1. InN, (110) film, about 11 Å thick, with Ga for the outermost In: LAK computed E_gap 0.7 eV
2. C (R-3m), sheet, 1 layer: optB86b-vdW (remark: doubtful) E_vac − E_F 4.4 eV; vs expt.: C (graphene monolayer, P63/mmc): work function 4.4 eV (monolayer, UPS)